When an ultrathin sheet of SnSiSSe<sub>3</sub> (biaxially strained in plane by -1.2%) is calculated with HSE (remark: doubtful), the ionization potential is 5.97 eV.

We ran LDA on Ru2Rh in C2/c (+1.2% uniaxial strain along [001]) and found that its density of states within about 0.2 eV of the Fermi level is 0.838 states/eV per atom, its energy relative to the unstrained cell is 2.273 meV/atom and its uniaxial stress, positive in tension is 5.072 GPa.

When Ni2In-type calcium hydride is calculated with GGA-PBEsol, the volume is 10.7 Å³/atom. Experimentally, CaH2 (Pnma) has a volume of 12.23 Å³/atom (293 K, diffraction).

We ran GGA-PBE on ordered Ge<sub>0.75</sub>Si<sub>0.25</sub> in P-6m2 (uniaxially strained by +2% along [0001]) (remark: doubtful: so small a gap may close between the k-points) and found that its calculated band gap is 0.02 eV.

We ran LDA on Pb<sub>2</sub>PdO<sub>3</sub> in Immm and found that its volume is 15.0 Å³/atom.

When Cd5HgS6 in P3m1 is calculated with GGA-PBEsol, the formation energy is -0.57 eV/atom.

When Ta<sub>3</sub>VO<sub>10</sub> in Amm2 (+1.6% isotropic strain within the (001) plane) is calculated with r2SCAN+rVV10, the energy relative to the unstrained cell is 4.638 meV/atom and the mean in-plane stress, positive in tension is 2.864 GPa.

We ran r2SCAN+D3(BJ) on ordered SnS<sub>0.5</sub>Se<sub>1.5</sub> in P3m1 and found that its lattice constant a is 3.784 Å, its lattice constant c is 24.61 Å, its density is 5.510 g/cm³ and its mean distance to the nearest neighbour is 2.670 Å.

When S4 Ti1 Tl2 Zn1 in C2/m, #12 is calculated with GGA-PBE, the lattice constant a is 14.86 Å, the lattice constant b is 3.609 Å, the lattice constant c is 6.708 Å, the density is 6.049 g/cm³, the mean distance to the nearest neighbour is 2.590 Å and the β of the conventional cell is 97.08 °.

We ran r²SCAN on HfSTe in R3m and found that its density is 6.792 g/cm³, its mean distance to the nearest neighbour is 2.676 Å, its lattice constant a is 3.723 Å, its lattice constant c is 20.66 Å and its mean distance from the Hf site to its 3 nearest neighbours is 2.557 Å.

We ran GGA-PBE on RbLiPb<sub>2</sub>Cl<sub>6</sub> in P4/mmm (external pressure of 3 GPa) and found that its lattice constant a is 5.458 Å, its lattice constant c is 11.01 Å, its density is 3.641 g/cm³ and its mean distance to the nearest neighbour is 2.939 Å.

When Li<sub>2</sub>SnN<sub>2</sub> in P-3m1 (uniaxially strained by +1% along [0001]) is calculated with GGA-PBEsol, the mean transverse strain is -0.132 %.

We ran GGA-PBEsol on SrFePb<sub>2</sub>S<sub>6</sub> in I-42m and found that its density is 4.882 g/cm³, its mean distance to the nearest neighbour is 2.485 Å, its lattice constant a is 6.921 Å, its lattice constant c is 10.65 Å and its mean distance from the Fe site to its 4 nearest neighbours is 2.437 Å.

When TaMo<sub>3</sub>S<sub>7</sub>Te in Cm (-1.5% isotropic strain within the (100) plane) is calculated with r2SCAN+D3(BJ), the energy relative to the unstrained cell is 7.316 meV/atom and the mean in-plane stress, positive in tension is -3.970 GPa.

We ran GGA-PBEsol on CoCu in P4/nmm and found that its elastic constant C12 is 77.37 GPa, its elastic constant C13 is 168.0 GPa, its elastic constant C33 is 237.3 GPa, its elastic constant C44 is 119.3 GPa, its largest spin moment on one atom is 1.442 μB and its Drude plasma energy (mean over directions) is 6.327 eV.

We ran GGA-PBEsol on Sr2NbSnO6 in P4/mmm (at 12 GPa) and found that its volume is 12.5 Å³/atom.

When KCrAsO<sub>4</sub> in Pna2<sub>1</sub> is calculated with PBE+U, the formation energy is -1.97 eV/atom.

When AlB3N4 in C2/m is calculated with r2SCAN+rVV10, the calculated smallest direct gap is 3.053 eV.

We ran GFN1-xTB (tight binding) on TaNbMo<sub>2</sub>S<sub>8</sub> in Pm (uniaxially strained by -1.2% along [010]) and found that its volume is 16.4 Å³/atom.

When Sr<sub>2</sub>CaO<sub>3</sub> in P-3m1 (+1.2% isotropic strain within the (0001) plane) is calculated with GGA-PBE, the lowest optical phonon at the zone centre (negative if imaginary) is 91.84 cm⁻¹, the mean electronic relative permittivity is 3.812, the long-wavelength refractive index (mean over directions) is 1.952 and the birefringence (extraordinary less ordinary index) is -0.008.

When GaAlO<sub>3</sub> in P2<sub>1</sub> (uniaxial ε_[100] = +1.5%, ε<sub>⊥</sub> = 0) is calculated with GGA-PBE (remark: doubtful), the hole mass (harmonic mean over directions) is 4.059 m_e.

We ran GGA-PBE on HfNb<sub>2</sub>CN<sub>2</sub> in I4mm (lattice fixed to that of HfZr<sub>2</sub>CN<sub>2</sub>) and found that its mean distance to the nearest neighbour is 2.234 Å and its mean distance from the Nb site to its 6 nearest neighbours is 2.318 Å.

We ran HSEsol on ScPb<sub>2</sub>NbO<sub>6</sub> in Amm2 (+2% isotropic strain within the (100) plane) and found that its calculated band gap is 3.77 eV. Experimentally, unstrained ScPb2NbO6 (alloy, Pm-3m) has a band gap of 3.2 eV (optical absorption edge).

We ran GGA-PBEsol on manganese(II) sulfide in Fm-3m (remark: not the ground state) and found that its magnetic moment is 2.08 μB/atom.